Computed values

compound & symmetry & system & theory & remark & ionization energy [eV] & measured \\
\hline
BiNbTe4 & Pmn21, no. 31 & (100) face, d_slab = 3.8 Å & PBEsol & - & 5.5 & - \\
ScSbSTe$_2$ & R3m & free-standing 2D crystal, 1 layer thick & optB88-vdW & doubtful & 4.2 & - \\
chalcopyrite AgGaS2 & I-42d & (110) surface, 18.0 Å film & PBE0@PBE & - & 7.1 & - \\
diamond-cubic Ge & - & (1 1 0) face, d$_{slab}$ = 14.3 Å, hydrogen termination & PBE & - & 4.3 & - \\
KSbS$_2$ & C2/c & (0 0 1) face, t$_{film}$ = 8.9 Å & PBE+D3(BJ) & - & 4.7 & - \\
GaAl2As2P & Cm & (010) surface, 4.0 Å film & HSE06@PBE & - & 6.1 & - \\
antimonselite (Sb$_2$Se$_3$) & - & free-standing 2D crystal, 2 ML & LDA & - & 5.1 & Sb2Se3 (orthorhombic, Pbnm setting, Pnma): ionisation energy 5.13 eV ((100) face, XPS valence band edge and secondary electron cut-off) \\
SiSSe & P3m1 & free-standing 2D crystal, 1 layer thick & PBEsol+D3(BJ) & doubtful & 6.0 & - \\
MoSSe & P63mc & sheet, 2 layers & HSE06@PBE & doubtful & 6.0 & - \\
Mg$_2$AsCl & R3m & (11$\bar{2}$0) face, t$_{film}$ = 4.4 Å & SCAN & - & 5.6 & - \\
BiSbSTe2 & R3m & sheet, 2 layers & PBE+D3(BJ) & doubtful & 5.9 & - \\
Ga4 S2 Se1 Te1 & - & nanosheet & HSE06 & - & 6.2 & - \\
Ge$_3$Si & P6$_3$mc & (10$\bar{1}$0) face, d$_{slab}$ = 13.7 Å, hydrogen termination & PBE & - & 4.4 & - \\
Pb$_2$CdAs$_2$ & Cmc2$_1$ & (1 0 0) face, t$_{film}$ = 9.0 Å & PBEsol & - & 4.2 & - \\
GaAl$_4$P$_5$ & I$\bar{4}$m2 & (1 0 0) face, t$_{film}$ = 7.8 Å & HSE06 & - & 6.2 & - \\
PtS2 & - & sheet, under +2% of biaxial strain in its plane & PBE & - & 6.3 & - \\
Janus SnSSe & P3m1 & sheet, 2 layers & r2SCAN+rVV10 & doubtful & 6.7 & - \\
YScCl6 & R3 & sheet, 1 layer & LDA & - & 8.4 & - \\
Ge$_3$N$_4$ & - & thin (0001)-oriented layer, approx. thickness 8 Å, As instead of the outermost N & r2SCAN & - & 5.8 & - \\
GeO$_2$ & - & thin (101)-oriented layer, roughly 7 angstroms thick & PBE & - & 7.3 & - \\
ZnSiN$_2$ & R3m & (11$\bar{2}$0) face, t$_{film}$ = 7.7 Å & PBE & - & 5.5 & - \\
Bi$_4$PO$_4$Cl & C2/m & (0 1 0) face, t$_{film}$ = 3.8 Å & PBE & - & 4.3 & - \\
CsTlClI & P4mm & (110) surface, 10.3 Å film & r2SCAN+D3(BJ) & - & 5.2 & - \\
HfSSe & C2/m & sheet, 3 layers & rev-vdW-DF2 & - & 6.0 & - \\